DFT results

CN2Zr4 (I4/mmm, tetragonal), +1% strain applied along the [110] axis; DFT (PBEsol); atomic volume 13.9 Å³/atom
ordered Ta0.5Nb0.5VO5 (P4, tetragonal); PET-OMAD-S (machine-learned potential); atomic volume 13.2 Å³/atom
bridgmanite (magnesium metasilicate) (Pnma, orthorhombic); DFT-LDA; atomic volume 8.0 Å³/atom [observed: volume = 8.14 Å³/atom (298 K, diffraction)]
CrLiS2 (P-3m1, trigonal); DFT (PBEsol) (remark: not the ground state); atomic volume 15.2 Å³/atom [observed: volume = 15.57 Å³/atom (diffraction)]
GaAl3Sb4 (Pmm2), at 2 GPa; PET-OMAD-S (machine-learned potential) (remark: doubtful: it relaxed to a cell whose proportions differ from the given one's by over 8%); atomic volume 26.8 Å³/atom
alpha-cesium lead tribromide; MACE-MPA-0 (machine-learned potential); atomic volume 43.5 Å³/atom [observed: volume = 40.45 Å³/atom (diffraction)]
CaHf2O6Pb (Amm2, orthorhombic); SevenNet-0 (machine-learned potential); atomic volume 13.9 Å³/atom
yttrium orthoscandate (P6_3/mmc, hexagonal); DFT (PBE); atomic volume 13.8 Å³/atom
TaC (F-43m); r2SCAN+D3(BJ)-ATM; atomic volume 13.9 Å³/atom [observed: TaC (Fm-3m): volume = 11.04 Å³/atom (diffraction)]
InGa2AlSe6 (R3); DFT (PBE); atomic volume 23.1 Å³/atom
ordered Hf0.5Zr0.5N (Fdd2, orthorhombic); DFT (PBEsol); atomic volume 11.6 Å³/atom
La4Y2O9 (R3); MACE-MPA-0 (machine-learned potential); atomic volume 15.7 Å³/atom
B2 RuTi (Pm-3m, cubic); DFT (PBEsol); atomic volume 14.1 Å³/atom [observed: volume = 14.42 Å³/atom (diffraction)]
CGeHf2 (Imm2, orthorhombic); DFT (r2SCAN); atomic volume 15.3 Å³/atom
carborundum (Amm2, orthorhombic), under biaxial strain of +1% in the (001) plane; PET-OMAD-S (machine-learned potential); atomic volume 11.0 Å³/atom [observed: unstrained SiC (24-layer polytype, R3m): volume = 10.37 Å³/atom (diffraction)]
delta-molybdenum mononitride (P6_3mc, hexagonal), -3% strain applied along the [1-100] axis; DFT (r2SCAN); atomic volume 9.9 Å³/atom [observed: unstrained MoN (P63mc): volume = 10.01 Å³/atom (diffraction)]
Al3B2Mn4 (P4/mmm, tetragonal); DFT (PBE); atomic volume 10.7 Å³/atom
gamma-N3Nb4 (I4/mmm, tetragonal), under biaxial strain of +1% in the (100) plane; PET-OMat-S (machine-learned potential); atomic volume 12.4 Å³/atom
CCu2N2 (I4/mmm, tetragonal), under biaxial strain of -1.5% in the (100) plane; WC; atomic volume 11.9 Å³/atom
α-zirconium; DFT (PBEsol); atomic volume 22.4 Å³/atom [observed: volume = 23.28 Å³/atom (diffraction)]
AlCoMnTa (F-43m, cubic); DFT (PBEsol); atomic volume 12.7 Å³/atom
GeNiSr (Pnma, orthorhombic); DFT (PBE); atomic volume 22.9 Å³/atom [observed: volume = 22.71 Å³/atom (293 K, diffraction)]
CHf4N5Zr2 (Cm, monoclinic); DFT (PBE); atomic volume 12.0 Å³/atom
CaO6SnSrTi (Pmmm, orthorhombic); PET-OMAD-S+D3(BJ) (machine-learned potential); atomic volume 12.1 Å³/atom
CN2TaV2 (Amm2, orthorhombic), under biaxial strain of -1.6% in the (001) plane; PET-OMAD-S (machine-learned potential); atomic volume 9.1 Å³/atom
CuPt-ordered In0.5Ga0.5P (R3m, rhombohedral), under biaxial strain of +0.75% in the (0001) plane; MACE-MPA-0+D3(BJ) (machine-learned potential); atomic volume 23.4 Å³/atom
SiSe2 (P21/c); PBE+D3(BJ); atomic volume 25.7 Å³/atom [observed: SiSe2 (Ibam): volume = 28.28 Å³/atom (diffraction)]
Nb3Sb (Pm-3n), +2% biaxial strain in the (111) plane; DFT (r2SCAN); atomic volume 18.8 Å³/atom [observed: unstrained Nb3Sb (Pm-3n): volume = 18.24 Å³/atom (diffraction)]
scandium (Im-3m, cubic); DFT (PBE); atomic volume 24.9 Å³/atom [observed: Sc (P63/mmc): volume = 25.00 Å³/atom (diffraction)]
RhCo (P-3m1), +1% uniaxial strain along [11-20]; SevenNet-0 (machine-learned potential); atomic volume 12.8 Å³/atom
CuGaSe2 (P-4m2); PET-OMAD-S (machine-learned potential); atomic volume 21.5 Å³/atom [observed: CuGaSe2 (I-42d): volume = 21.76 Å³/atom (293 K, diffraction)]
cubic rhenium(VI) oxide (Pm-3m, cubic); DFT (PBEsol); atomic volume 13.4 Å³/atom [observed: volume = 13.02 Å³/atom (diffraction)]